Computed values

GGA-PBEsol gives layered perovskite K2NiF4 a calculated E_g of 0.52 eV.

PBE+U gives Al1 Cr1 O7 Zn4 (P6_3/mmc) a maximum spin magnetic moment on a single atom of 3.030 μB.

rev-vdW-DF2 gives Au1 Ga1 O2 (P4mm) a N(E) within ~0.2 eV of E_F of 0.414 states/eV per atom.

GGA-PBE predicts that ordered Mg0.125Zn0.875O (Pm) (under uniaxial strain of -0.5% in the [001] direction) has a distance from O to its farthest first-shell neighbor of 2.011 Å and a mean transverse normal strain of 0.173 %.

revPBE+D3(BJ) gives Ag3 Cu3 Sn2 (Pmm2) (+1.5% (001) biaxial strain) a N(E) within ~0.2 eV of E_F of 0.250 states/eV per atom.

GGA-PBE gives Nb1 Si2 Ti1 (Immm) a V/N of 15.3 Å³ per atom.

GGA-PBEsol gives C1 Ge3 Pb1 Si3 (Pmm2) (+1% (100) biaxial strain) a calculated E_g of 0.00 eV.

HSE06@PBE gives C2SiN4 (Cc) (+1.5% shear strain between [010] and [001]) a calculated smallest valence-to-conduction band gap at the same k-point of 3.140 eV.

MACE-MPA-0 (machine-learned potential) gives ordered InGa0.5Al0.5Se3 (R3) a lowest optical phonon frequency at Γ (imaginary shown as negative) of 38.87 cm-1.

PBE+D3(BJ) predicts that ordered MoSSe0.25Te0.75 (Cm) (-0.8% (100) biaxial strain) (remark: doubtful) has a hole effective mass (harmonic mean over directions) of 1.767 m_e.

PET-OMat-S (machine-learned potential) gives Sr2IrO4 (I4/mmm) a V/N of 14.2 Å³ per atom. Experimentally, Sr2IrO4 (I41/acd) has a volume of 13.89 Å³/atom (diffraction).

GGA-PBE predicts that hcp Co (P63/mmc) (-0.8% biaxial strain in the (0001) plane) has a N(E) within ~0.2 eV of E_F of 0.888 states/eV per atom, a mean carrier speed at the Fermi energy of 3.388 10⁵ m/s, a spin polarization near E_F of -64.75 %, a maximum spin magnetic moment on a single atom of 1.655 μB, an E_strain of 2.053 meV/atom and a mean biaxial stress (tension positive) of -4.008 GPa. As measured, unstrained Co (P63/mmc) has an ordered moment of 1.71 μB (powder, for Co).

GGA-PBEsol gives Fe2Ge (P63/mmc) a calculated E_g of 0.00 eV.

GGA-PBEsol gives ordered GeS0.5Se0.5 (R-3m) a lowest optical phonon frequency at Γ (imaginary shown as negative) of -85.14 cm-1.

LDA gives TaNbC2 (P4/mmm) a N(E) within ~0.4 eV of E_F of 0.335 states/eV per atom.

LDA predicts that B5 P6 Sc1 (Amm2) (remark: doubtful: it includes the strain energy of another functional's geometry) has an E_form of 0.23 eV per atom.

PBE0 predicts that Al3 B1 Ga5 N12 Sc3 (P31m) ((10-10) plane strained biaxially by -3%, remaining dimensions unchanged) has a calculated smallest valence-to-conduction band gap at the same k-point of 4.373 eV.

LDA predicts that L21-TiNi2Al has a V/N of 12.0 Å³ per atom.

GGA-PBEsol gives ordered Sc0.75Al0.25N (R-3m) a single-crystal elastic constant C44 of 149.5 GPa.

SevenNet-l3i5+D3(BJ) (machine-learned potential) predicts that ordered MgTi0.5Hf0.5O3 (R3) has a single-crystal elastic constant C44 of 72.38 GPa, a Poisson's ratio (Voigt–Reuss–Hill average) of 0.289, an aggregate compressional wave velocity V_P of 6.768 km s⁻¹, a transverse elastic wave velocity in the polycrystal of 3.684 km s⁻¹ and a θ_D^el of 552.7 K.

LDA predicts that ordered In0.5Ga0.5S0.5Se0.5 (P-6m2) has an E_form of -0.54 eV per atom.

GGA-PBE predicts that ordered Ba0.5Ca0.5TiO3 (Amm2) has an average electron effective mass of 0.80 m_e.

rSCAN predicts that Mg1 O3 Ti1 (C2/m) (+2% (001) biaxial strain) has a calculated smallest valence-to-conduction band gap at the same k-point of 3.235 eV. In the lab, unstrained Mg1 O3 Ti1 (R-3) shows a band gap of 3.7 eV (298 K).

GGA-PBE gives N7 Nb4 Ta3 (I4/mmm) (I4/mmm site ordering, fraction of unlike pairs = 38%) an E_form of -0.96 eV per atom.